Simulation summary

PET-OMat-S (machine-learned potential) predicts that C4Si (R-3m, #166) has a modulus of rigidity (Hill average) of 257.7 GPa, a Young's modulus E in the Hill approximation of 591.4 GPa, an elastic stiffness constant C11 of 602.9 GPa, an elastic stiffness constant C12 of 93.26 GPa, an elastic stiffness constant C13 of 91.51 GPa and an elastic stiffness constant C33 of 771.3 GPa.

MACE-MPA-0 (machine-learned potential) predicts that CsCl-type MgRh (Pm-3m, #221) has a modulus of rigidity (Hill average) of 57.23 GPa, a Young's modulus E in the Hill approximation of 145.7 GPa, an elastic stiffness constant C11 of 162.8 GPa, an elastic stiffness constant C12 of 78.62 GPa and an elastic stiffness constant C44 of 70.28 GPa.

PET-MAD-S 1.6+D3(BJ) (machine-learned potential) gives GaP (P63mc, #186) (with the lattice vectors of GaAs) a modulus of rigidity (Hill average) of 45.66 GPa, a Young's modulus E in the Hill approximation of 104.7 GPa, an elastic stiffness constant C11 of 115.9 GPa, an elastic stiffness constant C12 of 22.62 GPa, an elastic stiffness constant C13 of 9.44 GPa and an elastic stiffness constant C33 of 129.0 GPa. As measured, unstrained GaP (F-43m) has a shear modulus of 56.5 GPa and a Young's modulus of 140 GPa.

PET-MAD-S 1.6 (machine-learned potential) predicts that Ge3C (Cm) has a modulus of rigidity (Hill average) of 64.82 GPa, a Young's modulus E in the Hill approximation of 160.6 GPa, a ν (Hill average) of 0.239, a H_V (empirical estimate) of 9.787 GPa, an aggregate compressional wave velocity V_P of 5.786 km/s and a speed of sound (shear waves, polycrystal) of 3.390 km/s.

MACE-MPA-0 (machine-learned potential) gives Nb3WIr4Si4 (Pm, #6) a modulus of rigidity (Hill average) of 113.9 GPa, a Young's modulus E in the Hill approximation of 299.7 GPa, a ν (Hill average) of 0.316, an aggregate compressional wave velocity V_P of 5.786 km/s, a speed of sound (shear waves, polycrystal) of 3.002 km/s and a Debye temperature from elastic constants of 408.2 K.

PET-OMat-S (machine-learned potential) gives WSi (P-6m2) a modulus of rigidity (Hill average) of 77.37 GPa, a Young's modulus E in the Hill approximation of 207.2 GPa, an elastic stiffness constant C11 of 246.7 GPa, an elastic stiffness constant C12 of 169.3 GPa, an elastic stiffness constant C13 of 201.6 GPa and an elastic stiffness constant C33 of 351.5 GPa.

SevenNet-l3i5 (machine-learned potential) predicts that MgZn4O5 (Cm) has a modulus of rigidity (Hill average) of 40.36 GPa and a Young's modulus E in the Hill approximation of 109.7 GPa.

SevenNet-l3i5 (machine-learned potential) gives Cu (Fm-3m) a modulus of rigidity (Hill average) of 40.25 GPa, a Young's modulus E in the Hill approximation of 111.2 GPa, an elastic stiffness constant C11 of 182.6 GPa, an elastic stiffness constant C12 of 141.7 GPa, an elastic stiffness constant C44 of 63.26 GPa and a ν (Hill average) of 0.381. In the lab, Cu (Fm-3m) shows a shear modulus of 45 GPa (approximate), a Young's modulus of 130 GPa (fcc, 298 K), a C11 of 168.4 GPa (single crystal, 300 K, adiabatic), a C12 of 122.5 GPa (fcc, single crystal, listed beside 0 K calculations), a C44 of 75.4 GPa (single crystal, 298 K, adiabatic) and a Poisson's ratio of 0.35 (fcc, 293 K).

PET-MAD-S 1.6 (machine-learned potential) gives W2HfSnSe8 (C2/m, #12) a modulus of rigidity (Hill average) of 22.36 GPa and a Young's modulus E in the Hill approximation of 55.20 GPa.

AM05 predicts that cubic BP has a modulus of rigidity (Hill average) of 163.3 GPa, a Young's modulus E in the Hill approximation of 369.5 GPa, an elastic stiffness constant C11 of 343.5 GPa, an elastic stiffness constant C12 of 78.76 GPa and an elastic stiffness constant C44 of 188.0 GPa. Experiment gives it a shear modulus of 136 GPa, a Young's modulus of 324 GPa, a C11 of 354 GPa (single crystal, picosecond interferometry at room temperature), a C12 of 83 GPa (single crystal, picosecond interferometry at room temperature) and a C44 of 160 GPa (293 K).

PBEsol gives rock-salt PbSe a modulus of rigidity (Hill average) of 30.18 GPa, a Young's modulus E in the Hill approximation of 76.26 GPa, an elastic stiffness constant C11 of 138.6 GPa, an elastic stiffness constant C12 of 11.30 GPa and an elastic stiffness constant C44 of 17.36 GPa. In the lab, it shows a shear modulus of 25.3 GPa (300 K, from measured sound speeds, ultrasonic pulse-echo), a Young's modulus of 64.8 GPa, a C11 of 124 GPa (cubic), a C12 of 19.3 GPa (300 K) and a C44 of 15.9 GPa (rock salt, 298 K).

PBE+D3(BJ) predicts that Ti2N2IBr (Pmm2, #25) (remark: doubtful) has a modulus of rigidity (Hill average) of 33.17 GPa, a Young's modulus E in the Hill approximation of 80.42 GPa and a ν (Hill average) of 0.212.